Calculated properties

crystal, symmetry, case, experiment, method, remark, result
Sn3CSi, R3m, -, -, PET-MAD-S 1.6 (machine-learned potential), -, elastic stiffness c44 5.42 GPa
B2 CoAl, -, -, -, PW91, -, elastic stiffness c44 138.2 GPa; ħω_p (directional average) 3.992 eV; direction-averaged resistivity scaling figure of merit (ρ0λ) 17.05 10⁻¹⁶ Ω m²; Poisson's ratio (Hill) 0.251; longitudinal wave velocity of the polycrystalline aggregate 7.261 km s⁻¹; vt (polycrystal) 4.187 km s⁻¹
hexagonal AlMoCo6, P-6m2, -, -, SevenNet-l3i5 (machine-learned potential), -, elastic stiffness c44 69.74 GPa; Poisson's ratio (Hill) 0.361; longitudinal wave velocity of the polycrystalline aggregate 5.859 km s⁻¹; vt (polycrystal) 2.732 km s⁻¹; Debye temperature from elastic constants 406.4 K
trigonal Al4TiC4, P-3m1, -, -, SevenNet-l3i5 (machine-learned potential), -, elastic stiffness c44 108.2 GPa; Poisson's ratio (Hill) 0.232; longitudinal wave velocity of the polycrystalline aggregate 9.713 km s⁻¹; vt (polycrystal) 5.735 km s⁻¹; Debye temperature from elastic constants 843.2 K
InAlSe3, P63/mmc, -, -, PET-OMAD-S (machine-learned potential), -, elastic stiffness c44 33.57 GPa; Poisson's ratio (Hill) 0.357; longitudinal wave velocity of the polycrystalline aggregate 4.241 km s⁻¹; vt (polycrystal) 1.997 km s⁻¹; Debye temperature from elastic constants 232.0 K
trigonal NbSi3C4, P3m1, -, -, MACE-MPA-0 (machine-learned potential), -, elastic stiffness c44 76.30 GPa
Pt2NCl, P-4m2, -, -, PBEsol, -, elastic stiffness c44 19.28 GPa; Poisson's ratio (Hill) 0.409; longitudinal wave velocity of the polycrystalline aggregate 3.925 km s⁻¹; vt (polycrystal) 1.540 km s⁻¹; Debye temperature from elastic constants 210.8 K
hexagonal MoSn2, P6222, -, -, PET-OMAD-S (machine-learned potential), -, elastic stiffness c44 61.76 GPa; Poisson's ratio (Hill) 0.277; longitudinal wave velocity of the polycrystalline aggregate 4.842 km s⁻¹; vt (polycrystal) 2.688 km s⁻¹; Debye temperature from elastic constants 333.6 K
rhombohedral PbCdS2, R-3m, -, -, PET-OMAD-S (machine-learned potential), -, elastic stiffness c44 30.75 GPa; Poisson's ratio (Hill) 0.332; longitudinal wave velocity of the polycrystalline aggregate 3.803 km s⁻¹; vt (polycrystal) 1.909 km s⁻¹; Debye temperature from elastic constants 225.7 K
trigonal PbSi7C8, P3m1, -, -, MACE-MPA-0 (machine-learned potential), -, elastic stiffness c44 107.9 GPa
trigonal Hf6CO, P312, -, -, MACE-MPA-0 (machine-learned potential), -, elastic stiffness c44 59.26 GPa; Poisson's ratio (Hill) 0.311; longitudinal wave velocity of the polycrystalline aggregate 4.199 km s⁻¹; vt (polycrystal) 2.201 km s⁻¹; Debye temperature from elastic constants 281.1 K
tetragonal BiSc2InN4, P4/mmm, fixed YSc2InN4 cell, -, SevenNet-0 (machine-learned potential), -, elastic stiffness c44 63.89 GPa
cubic Co, Fd-3m, -, "Co (P63/mmc): ordered moment = 1.72 μB (for Co, 0 K, neutron diffraction), Poisson's ratio = 0.32 (single crystal, Voigt-Reuss average of measured single-crystal constants), longitudinal speed of sound = 5.88 km/s (293 K), Debye temperature = 445 K (low-temperature value); Co (hcp, P63/mmc): transverse speed of sound = 3037 m/s (polycrystal)", PBE, -, elastic stiffness c44 92.15 GPa; highest spin magnetic moment among all atomic sites 1.860 μ_B; Poisson's ratio (Hill) 0.310; longitudinal wave velocity of the polycrystalline aggregate 5.904 km s⁻¹; vt (polycrystal) 3.097 km s⁻¹; Debye temperature from elastic constants 456.7 K
rhombohedral ordered MnS0.8Se0.2, R3m, -, -, MACE-MPA-0 (machine-learned potential), -, elastic stiffness c44 7.98 GPa; Poisson's ratio (Hill) 0.365; longitudinal wave velocity of the polycrystalline aggregate 3.576 km s⁻¹; vt (polycrystal) 1.648 km s⁻¹; Debye temperature from elastic constants 192.8 K
rhombohedral ordered In0.5Ga0.5Se, R3m, -, -, PET-OMAD-S+D3(BJ) (machine-learned potential), -, elastic stiffness c44 15.30 GPa
tetragonal PdFePt3Ni3, P-4m2, -, -, PET-OMat-S (machine-learned potential), -, elastic stiffness c44 96.30 GPa; Poisson's ratio (Hill) 0.323; longitudinal wave velocity of the polycrystalline aggregate 4.549 km s⁻¹; vt (polycrystal) 2.325 km s⁻¹; Debye temperature from elastic constants 326.2 K
rhombohedral AlInC3N6, R3c, -, -, MACE-MPA-0 (machine-learned potential), -, elastic stiffness c44 27.16 GPa; Poisson's ratio (Hill) 0.315; longitudinal wave velocity of the polycrystalline aggregate 7.124 km s⁻¹; vt (polycrystal) 3.703 km s⁻¹; Debye temperature from elastic constants 530.3 K
CsCl-type LiHg, Pm-3m, -, -, PBE, -, elastic stiffness c44 24.73 GPa; Poisson's ratio (Hill) 0.273; longitudinal wave velocity of the polycrystalline aggregate 2.460 km s⁻¹; vt (polycrystal) 1.375 km s⁻¹; Debye temperature from elastic constants 172.2 K
rhombohedral ordered InP0.875As0.125, R3, -, -, GFN1-xTB (tight binding), -, "elastic stiffness c44 25.27 GPa; Poisson's ratio (Hill) 0.324; theoretical Vickers hardness (Hv, empirical model) 4.006 GPa; longitudinal wave velocity of the polycrystalline aggregate 4.397 km s⁻¹; vt (polycrystal) 2.242 km s⁻¹; Debye temperature from elastic constants 260.0 K"
cubic Ti, Fm-3m, -, -, PBEsol, -, elastic stiffness c44 64.34 GPa
rhombohedral TiCu, R-3m, -, -, EAM (force field), doubtful: it relaxed to a cell whose proportions differ from the given one's by over 8%, elastic stiffness c44 32.55 GPa
rhombohedral CaB2CrO6, R-3, -, -, PET-OMat-S (machine-learned potential), -, elastic stiffness c44 41.30 GPa; Poisson's ratio (Hill) 0.305; longitudinal wave velocity of the polycrystalline aggregate 7.417 km s⁻¹; vt (polycrystal) 3.930 km s⁻¹; Debye temperature from elastic constants 596.7 K
trigonal W2CrO9, P-3m1, -, -, PET-OMAD-S (machine-learned potential), -, elastic stiffness c44 148.7 GPa; Poisson's ratio (Hill) 0.299; longitudinal wave velocity of the polycrystalline aggregate 7.761 km s⁻¹; vt (polycrystal) 4.155 km s⁻¹; Debye temperature from elastic constants 587.9 K
hexagonal LiRu3Si2, P6/mmm, -, -, PET-OMat-S (machine-learned potential), -, elastic stiffness c44 93.18 GPa
tetragonal FeNiO2, P4/mmm, -, -, MACE-MPA-0 (machine-learned potential), -, elastic stiffness c44 80.37 GPa; Poisson's ratio (Hill) 0.342; longitudinal wave velocity of the polycrystalline aggregate 6.994 km s⁻¹; vt (polycrystal) 3.425 km s⁻¹; Debye temperature from elastic constants 527.3 K
rhombohedral CoNi2Cu, R3m, -, -, MACE-MPA-0 (machine-learned potential), -, elastic stiffness c44 69.89 GPa; Poisson's ratio (Hill) 0.303; longitudinal wave velocity of the polycrystalline aggregate 5.814 km s⁻¹; vt (polycrystal) 3.091 km s⁻¹; Debye temperature from elastic constants 460.2 K
rhombohedral Sc2Te3, R-3m, -, -, SevenNet-l3i5+D3(BJ) (machine-learned potential), -, elastic stiffness c44 19.04 GPa; Poisson's ratio (Hill) 0.249; longitudinal wave velocity of the polycrystalline aggregate 3.032 km s⁻¹; vt (polycrystal) 1.752 km s⁻¹; Debye temperature from elastic constants 190.4 K
rhombohedral HfTi3TaN5, R3m, -, -, SevenNet-l3i5 (machine-learned potential), -, elastic stiffness c44 131.3 GPa
stannite Cu2ZnSiS4, I-42m, -, -, MACE-MPA-0 (machine-learned potential), -, elastic stiffness c44 46.10 GPa; Poisson's ratio (Hill) 0.316; longitudinal wave velocity of the polycrystalline aggregate 5.573 km s⁻¹; vt (polycrystal) 2.888 km s⁻¹; Debye temperature from elastic constants 364.2 K
rhombohedral ordered In0.2Ga0.8Bi, R3m, -, -, PET-OMat-S (machine-learned potential), -, elastic stiffness c44 14.74 GPa; Poisson's ratio (Hill) 0.295; longitudinal wave velocity of the polycrystalline aggregate 2.890 km s⁻¹; vt (polycrystal) 1.559 km s⁻¹; Debye temperature from elastic constants 158.1 K
trigonal YSc2N3, P-3m1, -, -, PBE, doubtful, elastic stiffness c44 135.2 GPa; Poisson's ratio (Hill) 0.199; longitudinal wave velocity of the polycrystalline aggregate 8.665 km s⁻¹; vt (polycrystal) 5.311 km s⁻¹; Debye temperature from elastic constants 751.1 K
Sn2GeSiO8, I-4, -, -, MACE-MPA-0 (machine-learned potential), -, elastic stiffness c44 27.33 GPa; Poisson's ratio (Hill) 0.382; longitudinal wave velocity of the polycrystalline aggregate 6.431 km s⁻¹; vt (polycrystal) 2.807 km s⁻¹; Debye temperature from elastic constants 432.1 K